Simulation summary

Formula  Space group  Case  Method  Remark  Result  experiment
monoclinic Cs5RbMn2O5  Cm, No. 8  -  PBE+U  -  largest local magnetic moment (spin contribution) 4.430 Bohr magnetons  -
trigonal Pb2HgS3  P3m1, No. 156  -  PBEsol  -  me* 0.12 m₀  -
bcc Au  -  -  LDA  doubtful  volume 16.7 Å^3/atom  Au (Fm-3m): volume = 16.96 Å³/atom (diffraction)
tetragonal GdErV2O8  I-4m2, No. 119  -  PBE  -  net magnetization 0.83 μB per atom  -
hexagonal BaAlBO3F2  P-62c, No. 190  uniaxial strain ε = -1.5% along [0001]  HSE06@PBE  -  calculated bandgap 8.40 eV  unstrained BaAlBO3F2 (P-62c): optical gap = 7.52 eV (UV absorption edge)
orthorhombic ScTaAl2  Pmn2_1, No. 31  biaxially strained by +2% in the (001) plane  PBE  -  DOS near EF (about ±0.2 eV) 0.623 states/eV per atom  -
tetragonal AgCoAl  I4mm, No. 107  -  PBE  -  volume 14.1 Å^3/atom  -
cubic MnHg  Pm-3m, No. 221  lattice fixed to that of MnPd  LDA  -  net magnetization 0.00 μB per atom  -
rhombohedral CoAg2Cu2  R3m, No. 160  +1.5% biaxial strain in (0001), no Poisson relaxation  PBEsol  -  calculated bandgap 0.00 eV  -
FeSi-type OsSi  -  -  SevenNet-0 (machine-learned potential)  -  volume 13.8 Å^3/atom  volume = 13.22 Å³/atom (diffraction)
monoclinic ordered Ge0.375Sn0.375Si0.25  Cm, No. 8  at p = 4.5 GPa  SCAN  -  calculated bandgap 0.00 eV  -
cubic NiFe2O4  Fd-3m, No. 227  at p = 5 GPa  PBE  -  net magnetization 0.57 μB per atom  NiFe2O4 (inverse spinel, Fd-3m) at ambient pressure: saturation moment per atom = 0.329 μB (extrapolated to 0 K)